Computed values

TiTa₂VC₃ (R3m) | DFT (PBEsol) | mean atomic volume 11.3 Å³/atom
h-magnesium monoxide (P6₃/mmc), at 8 GPa | PET-OMat-S (machine-learned potential) | mean atomic volume 10.8 Å³/atom; vs measured: MgO (Fm-3m) at ambient pressure: volume = 9.34 Å³/atom (296 K, diffraction)
Hf₂AlSi₂ (Immm), (010) in-plane biaxial strain of +0.8% | SG4 | mean atomic volume 16.5 Å³/atom
AlB₃N₃Sb (Cm) | DFT (PBEsol) | mean atomic volume 12.3 Å³/atom
W₂IrNi (Pmm2), [100] axis strained uniaxially by +3% | PET-OMat-S (machine-learned potential) | mean atomic volume 14.6 Å³/atom
α-stannous sulfide, (010) in-plane biaxial strain of +1.2% | r2SCAN meta-GGA | mean atomic volume 26.0 Å³/atom; vs measured: unstrained SnS (Pnma): volume = 24.19 Å³/atom (diffraction)
Pb₂TiSiO₆ (P4/mmm) | mBEEF | mean atomic volume 11.3 Å³/atom
HfScAg₈ (P4/m) | r2SCAN meta-GGA | mean atomic volume 17.7 Å³/atom
Mg₄GeSe₄S (Cm) | HSE06 hybrid DFT | mean atomic volume 20.3 Å³/atom
Sr₂Ni₃AuZn₄ (Amm2) | DFT (PBEsol) | mean atomic volume 17.9 Å³/atom
In4BiSb3 (P-43m), +1.6% uniaxial strain along [001] | MACE-MPA-0 (machine-learned potential) | mean atomic volume 37.0 Å³/atom
Zn3SSeTe (Imm2) | Stillinger-Weber (force field) | mean atomic volume 23.8 Å³/atom